With PET-OMat-S (machine-learned potential), we obtain for rhombohedral Fe-Co-Mn compound Fe₂CoMn (space group No. 160) an elastic constant C44 of 94.47 GPa, a Poisson's ratio (Hill average) of 0.154, a longitudinal speed of sound in a polycrystal of 5.439 km/s, a transverse speed of sound in a polycrystal of 3.479 km/s and an elastic Debye temperature of 522.2 K.
Calculations on SnGe (space group P63mc) with GGA-PBE yield an elastic constant C44 of 23.95 GPa.
Calculations on tetragonal InGaAl₂Sb₄ (indium gallium aluminum antimonide) (space group No. 115) with PET-OMat-S (machine-learned potential) yield an elastic constant C44 of 31.96 GPa, a Poisson's ratio (Hill average) of 0.264, a Vickers hardness (empirical estimate) of 3.662 GPa, a longitudinal speed of sound in a polycrystal of 3.988 km/s, a transverse speed of sound in a polycrystal of 2.258 km/s and an elastic Debye temperature of 236.3 K.
With PET-MAD-S 1.6 (machine-learned potential), we obtain for trigonal Ag-Au-Cu-In compound AgAuCuIn (space group No. 156) an elastic constant C44 of 35.25 GPa, a Poisson's ratio (Hill average) of 0.402, a longitudinal speed of sound in a polycrystal of 3.255 km/s, a transverse speed of sound in a polycrystal of 1.319 km/s and an elastic Debye temperature of 171.2 K.
Measurements on W (Im-3m) find a C44 of 151.4 GPa (single crystal), a Poisson's ratio of 0.28 (polycrystal, 295 K), a longitudinal speed of sound of 5.233 km/s (298 K), a transverse speed of sound of 2.86 km/s (298 K) and a Debye temperature of 400 K (low-temperature value). With r²SCAN, we obtain for wolfram an elastic constant C44 of 152.2 GPa, a Poisson's ratio (Hill average) of 0.285, a longitudinal speed of sound in a polycrystal of 5.287 km/s, a transverse speed of sound in a polycrystal of 2.898 km/s and an elastic Debye temperature of 381.9 K.
Calculations on rock-salt lanthanum monotelluride (space group No. 225) with DFT-LDA yield an elastic constant C44 of 7.56 GPa and a Poisson's ratio (Hill average) of 0.338.
With SevenNet-0 (machine-learned potential), we obtain for tetragonal InGa₂ScN₄ (indium gallium scandium nitride) (space group No. 111) an elastic constant C44 of 80.53 GPa.
With MACE-MPA-0 (machine-learned potential), we obtain for GdHgTl (space group P63/mmc) an elastic constant C44 of 22.80 GPa, a Poisson's ratio (Hill average) of 0.303, a longitudinal speed of sound in a polycrystal of 2.527 km/s, a transverse speed of sound in a polycrystal of 1.343 km/s and an elastic Debye temperature of 150.4 K.